Calculated properties

stannite Cu2HgSnSe4 in I-42m, substitutional Si impurity at the Cu site (Si_Cu), 1 out of 8 / hybrid DFT (HSE06) / calculated largest energy gap near the Fermi level: 0.349 eV / calculated ε(lowest unoccupied) − ε(highest occupied): 0.000 eV [measured: undoped Cu2HgSnSe4 (stannite, I-42m): band gap = 0.17 eV (300 K, direct)]
Zr3N4 (zirconium(IV) nitride) in R-3m, substitutional O impurity at the N site (O_N) (3-fold site), 1 out of 28 / hybrid DFT (HSE06) / calculated largest energy gap near the Fermi level: 1.907 eV / calculated ε(lowest unoccupied) − ε(highest occupied): 0.000 eV [measured: undoped Zr3N4 (cubic (c-Zr3N4), I-43d): band gap = 1.6 eV]
MgInAlSe4 in I-4, substitutional Si impurity at the Al site (Si_Al), 1 out of 8 / DFT-PBEsol / calculated largest energy gap near the Fermi level: 1.712 eV / calculated ε(lowest unoccupied) − ε(highest occupied): 0.000 eV
ZnSiN2 in I-42d, Mg substituting for Zn, 1 in 10 / hybrid DFT (HSE06) / calculated largest energy gap near the Fermi level: 4.589 eV / calculated ε(lowest unoccupied) − ε(highest occupied): 4.589 eV
Sc2BiSbTe6 in P1 / HSE06+D3(BJ) / calculated largest energy gap near the Fermi level: 1.061 eV / calculated ε(lowest unoccupied) − ε(highest occupied): 1.061 eV
CaScAsO in Pmma / HISS / calculated largest energy gap near the Fermi level: 0.824 eV / calculated ε(lowest unoccupied) − ε(highest occupied): 0.824 eV
HgCoC4N4S4 in C2, neutral Co interstitial (Co_i), periodic cell with 28 atoms / HISS / calculated largest energy gap near the Fermi level: 1.828 eV / calculated ε(lowest unoccupied) − ε(highest occupied): 1.828 eV / net spin magnetisation per cell: 7 μ_B / maximum local spin moment: 2.592 μ_B
orthorhombic SrSnO3 in Pnma, In substituting for Sr, 1 in 8 / hybrid DFT (HSE06) / calculated largest energy gap near the Fermi level: 2.917 eV / calculated ε(lowest unoccupied) − ε(highest occupied): 0.000 eV [measured: undoped SrSnO3 (perovskite, Pnma): optical gap = 4.06 eV]
Ag3PSe4 in Pmn21, S substituting for Se (site 1 of 3), 1 in 16 / DD-PBE0 / calculated largest energy gap near the Fermi level: 1.216 eV / calculated ε(lowest unoccupied) − ε(highest occupied): 1.216 eV
SrAl6HfO12 in C2, neutral vacant Al site (Va_Al) (site 4 of 4), periodic cell with 40 atoms / vdW-DF2 / calculated largest energy gap near the Fermi level: 2.974 eV / calculated ε(lowest unoccupied) − ε(highest occupied): 0.448 eV
SnSb₂Te₄ in No. 166, Sb-site Lu, 1 of 8 replaced / revPBE0 / calculated largest energy gap near the Fermi level: 1.296 eV / calculated ε(lowest unoccupied) − ε(highest occupied): 1.296 eV
Cd6ZnTe7 in R3m, neutral vacant Te site (Va_Te) (site 7 of 7), periodic cell with 42 atoms / r2SCAN+rVV10 / calculated largest energy gap near the Fermi level: 1.142 eV / calculated ε(lowest unoccupied) − ε(highest occupied): 1.142 eV
molybdite (molybdenum trioxide) / hybrid DFT (HSE06) / calculated largest energy gap near the Fermi level: 3.288 eV / calculated ε(lowest unoccupied) − ε(highest occupied): 3.288 eV [measured: band gap = 3.0 eV (orthorhombic layered)]
Ga3Al4P7 in Imm2, substitutional In impurity at the Al site (In_Al) (site 1 of 2), 1 out of 8 / hybrid DFT (HSE06) / calculated largest energy gap near the Fermi level: 2.287 eV / calculated ε(lowest unoccupied) − ε(highest occupied): 2.287 eV
MgZnHfO4 in Imma / SCAN+rVV10 / calculated largest energy gap near the Fermi level: 3.825 eV / calculated ε(lowest unoccupied) − ε(highest occupied): 3.825 eV
Na3Ba3PBi2 in P31m, neutral P interstitial, 27-atom cell / SOGGA11 / calculated largest energy gap near the Fermi level: 0.663 eV / calculated ε(lowest unoccupied) − ε(highest occupied): 0.000 eV
MoOBr4 in I4 / hybrid DFT (HSE06) / calculated largest energy gap near the Fermi level: 1.234 eV / calculated ε(lowest unoccupied) − ε(highest occupied): 1.234 eV
SnPtS4 in P-3m1 / r2SCAN+D3(BJ) / calculated largest energy gap near the Fermi level: 0.680 eV / calculated ε(lowest unoccupied) − ε(highest occupied): 0.680 eV
Ta2O5 (tantalum pentoxide) in Pmmn, substitutional Ce impurity at the Ta site (Ce_Ta), doped with 12.5% cerium / PBE0 / calculated largest energy gap near the Fermi level: 2.671 eV / calculated ε(lowest unoccupied) − ε(highest occupied): 0.000 eV [measured: undoped Ta2O5 (phase not stated): band gap = 4.0 eV (approximate)]
ordered Ga0.75Al0.25Sb in Pm, neutral vacant Sb site (Va_Sb) (site 4 of 4), periodic cell with 32 atoms / hybrid DFT (HSE06) / calculated largest energy gap near the Fermi level: 0.501 eV / calculated ε(lowest unoccupied) − ε(highest occupied): 0.000 eV
ScIn2AlN4 in P2/m / B1WC / calculated largest energy gap near the Fermi level: 2.029 eV / calculated ε(lowest unoccupied) − ε(highest occupied): 2.029 eV
BeZn3S2Se2 in Cmm2 / DD-r2SCANH / calculated largest energy gap near the Fermi level: 3.778 eV / calculated ε(lowest unoccupied) − ε(highest occupied): 3.778 eV
MgC2 (magnesium acetylide) in P42/mnm, substitutional Be impurity at the Mg site (Be_Mg), doped with 12.5% beryllium / DD-r2SCANH (remark: doubtful: the cell's symmetry or starting geometry may have kept it from a lower structure) / calculated largest energy gap near the Fermi level: 4.756 eV / calculated ε(lowest unoccupied) − ε(highest occupied): 4.756 eV
CsCu3S2 in P-3m1, neutral S vacancy, 36-atom cell / hybrid DFT (HSE06) / calculated largest energy gap near the Fermi level: 2.753 eV / calculated ε(lowest unoccupied) − ε(highest occupied): 2.753 eV
InSiTe3 in P-31m / r2SCANh / calculated largest energy gap near the Fermi level: 1.037 eV / calculated ε(lowest unoccupied) − ε(highest occupied): 1.037 eV
Sn3Pt2S10 in P-3m1 / r2SCAN0 / calculated largest energy gap near the Fermi level: 1.955 eV / calculated ε(lowest unoccupied) − ε(highest occupied): 1.955 eV
Sr2AlNbO6 (strontium aluminum niobate) in I4/m / hybrid DFT (HSE06) / calculated largest energy gap near the Fermi level: 4.587 eV / calculated ε(lowest unoccupied) − ε(highest occupied): 4.587 eV
Cd4Zn4SSe7 in P3m1, neutral Se vacancy (site 7 of 7), 48-atom cell / hybrid DFT (HSE06) / calculated largest energy gap near the Fermi level: 1.741 eV / calculated ε(lowest unoccupied) − ε(highest occupied): 1.741 eV
Ba5In4S7Te4 in Imm2 / hybrid DFT (HSE06) / calculated largest energy gap near the Fermi level: 2.081 eV / calculated ε(lowest unoccupied) − ε(highest occupied): 2.081 eV [measured: band gap = 2.13 eV (optical absorption edge)]
TiC2O6 in P21/c, substitutional Bi impurity at the Ti site (Bi_Ti), 1 out of 4 / hybrid DFT (HSE06) / calculated largest energy gap near the Fermi level: 1.798 eV / calculated ε(lowest unoccupied) − ε(highest occupied): 1.059 eV / net spin magnetisation per cell: 1 μ_B / maximum local spin moment: 0.136 μ_B
Ga2SSe2 in I41md / hybrid DFT (HSE06) / calculated largest energy gap near the Fermi level: 2.763 eV / calculated ε(lowest unoccupied) − ε(highest occupied): 2.763 eV
Ag2HgBr4 (silver tetrabromomercurate) in I-42m / DFT-PBEsol / calculated largest energy gap near the Fermi level: 0.960 eV / calculated ε(lowest unoccupied) − ε(highest occupied): 0.960 eV